Calculated properties

1. Ni₃Ta₂(100) slab in P4/nmm, No. 129, 9.4 Å film: HSEsol theoretical band gap Eg 0.00 eV
2. zinc selenide in Fm3̄m, No. 225: r2SCAN mean atomic volume 18.8 Å^3/atom [lab value: ZnSe (F-43m): volume = 22.55 Å³/atom (diffraction)]
3. BaGe₂PtSn in I4mm, No. 107, neutral germanium antisite on the platinum site, 25-atom cell: PBEsol DOS within ~0.4 eV of EF 0.330 states/eV per atom
4. AlNb₅Sn₂(101) slab in I4/mcm, No. 140, 11.6 Å film: HSE06 (remark: doubtful: it includes the strain energy of another functional's geometry) surface energy 1.99 J m-2
5. AuNi₅Te₈ in I4̄m2, No. 119: HISS DOS within ~0.4 eV of EF 0.439 states/eV per atom
6. CdCu₂Se₃SiTe(010) slab in Cm, No. 8, 8.2 Å film: HSEsol ionization potential 6.12 eV
7. AsCa₂H in Cmcm, No. 63, neutral hydrogen vacancy, 32-atom cell: r2SCAN total magnetization of the cell 1 μB, maximum atom-resolved spin moment 0.039 μB
8. I₆KMnSb in P312, No. 149, neutral interstitial potassium, 27-atom cell, from the pure elements: LDA (remark: doubtful: it includes the strain energy of another functional's geometry) formation enthalpy -1.40 eV
9. NbTiZn₄ in F4̄3m, No. 216, neutral titanium antisite on the niobium site, 24-atom cell: GAM DOS within ~0.4 eV of EF 1.011 states/eV per atom
10. Si₄Ti₃Zr₂ in P2₁/c, No. 14, germanium dopant on a silicon site (next to 1 Si, 5 Ti and 3 Zr), 1 in 16: OFR2 DOS within ~0.4 eV of EF 0.619 states/eV per atom
11. BaOsCoO6 in P312, (11-20) surface, 7.6 Å film: r2SCAN maximum atom-resolved spin moment 2.642 μB
12. As₂LaU(110) slab in P4/mmm, No. 123, 8.8 Å film: PBEsol surface energy 0.83 J m-2
13. Ir₂Mg₆Rh, (0001) slab, about 8 Å thick (on the ordered crystal's own axes), with In for the outermost Mg: optB88-vdW DOS within ~0.2 eV of EF 0.276 states/eV per atom
14. Nb₃Pd₈Ta in Immm, No. 71: r2SCAN+SOC (remark: doubtful: it includes the strain energy of another functional's geometry) ΔEf -0.41 eV/atom
15. Pb3SeTe2 in C2/c, (010) surface, 20.2 Å film: PBEsol electron affinity 4.19 eV
16. HfMoO₆Zr in P1, No. 1: r2SCAN net magnetization 0.22 μ_B/atom
17. Pd4Ag5 in C2/m, Pt substituting for Pd (next to 8 Ag and 4 Pd), 1 in 16: HSE06 DOS within ~0.4 eV of EF 0.238 states/eV per atom
18. NaAg2TlSe2 in P-3m1, (11-20) surface, 4.5 Å film: r2SCAN electron affinity 2.90 eV
19. Ba₂FeO₆Sr(100) slab in I4/m, No. 87, 11.8 Å film: PBEsol DOS within ~0.2 eV of EF 0.491 states/eV per atom, spin polarization P close to the Fermi level -90.00 %, maximum atom-resolved spin moment 2.225 μB
20. ZrInTe in I4/mmm, (100) surface, 6.0 Å film: GAM (remark: doubtful: it includes the strain energy of another functional's geometry) surface energy 0.80 J m-2
21. PdPt₂Ti₂ in P4/mbm, No. 127, neutral palladium vacancy, 30-atom cell, from the pure elements: rMS-RPBEl (remark: doubtful: it includes the strain energy of another functional's geometry) formation enthalpy 2.41 eV
22. magnesium cyanamide in R3̄m, No. 166, sodium dopant on a magnesium site, 1 in 16: PBEsol (remark: doubtful) total magnetization of the cell 0.352 μB, maximum atom-resolved spin moment 0.007 μB
23. AgAu₂InSb₂ in P4̄m2, No. 115, lithium dopant on a silver site, 1 in 4: PET-OMAD-S (machine-learned potential) substitutional energy -1.39 eV
24. Ca₃HfN₆Zr₂ in C2/m, No. 12: r2SCAN theoretical band gap Eg 0.83 eV